r2SCAN gives M-YTaO4 in C2/c (remark: doubtful: it includes the strain energy of another functional's geometry) an E$_{form}$ of -3.6 eV/atom. When it is measured, the formation enthalpy is -2067 kJ/mol (powder, 298 K, oxide melt solution calorimetry). PBEsol gives RuRhAl$_2$ in Fm-3m an E$_{form}$ of -0.9 eV/atom. EAM (force field) predicts that NiCuAl$_2$ in P-6m2 (remark: doubtful: it relaxed to a cell whose proportions differ from the given one's by over 8%) has a bulk elastic modulus of 74 GPa. rev-vdW-DF2 predicts that Re₂SSeTe₂ in P3m1, no. 156 (lattice fixed to that of W₂SSeTe₂) has a mean nearest-neighbour (NN) spacing of 2.583 Å and a ⟨d⟩ from the Re site to its 6 NNs of 2.597 Å. r2SCAN predicts that tungsten(IV) sulfide in P6$_3$/mmc (+3% [11-20] uniaxial strain, lateral dimensions fixed) (remark: doubtful: it includes the strain energy of another functional's geometry) has an E(ε) − E(0) of 0.636 meV atom⁻¹. vdW-DF-C09 predicts that AgO$_4$I in I-42m (ε$_{biax}$ = +1% in the (001) plane, all other strains zero) has a lowest q = 0 optical phonon frequency ν$_{opt}$ (minus sign if imaginary) of 75.82 cm⁻¹. PBEsol gives InY$_6$Li in P-6m2 a volume per atom of 28 Å^3/atom. PBEsol predicts that MoNbAl$_6$ in C2/m (at a pressure of 8 GPa) has an electronic density of states near the Fermi level (within about 0.2 eV) of 0.402 states/eV per atom. rev-vdW-DF2 predicts that ordered Sn$_{0.875}$Ge$_{0.125}$O in Cm has a unit-cell parameter a of 5.089 Å, a lattice parameter b of 4.612 Å, a lattice constant c of 23.96 Å, a density of 6.091 g/cm³, a mean nearest-neighbour (NN) spacing of 2.122 Å and a conventional unit cell angle β of 90.72 degrees. PBEsol predicts that HfSnO$_4$ in Cmmm has a theoretical bandgap of 2.3 eV. LDA predicts that Si3CSn2 in P3m1 has an electronic density of states near the Fermi level (within about 0.2 eV) of 0.143 states/eV per atom, a Hill shear modulus of 48.55 GPa, a Hill Young's modulus E$_H$ of 122.5 GPa, a C11 of 146.1 GPa, a C12 of 53.23 GPa and a C13 of 43.47 GPa. MACE-MPA-0 (machine-learned potential) gives ordered TiSi$_{0.5}$Ge$_{1.5}$ in C222 a volume per atom of 16 Å^3/atom.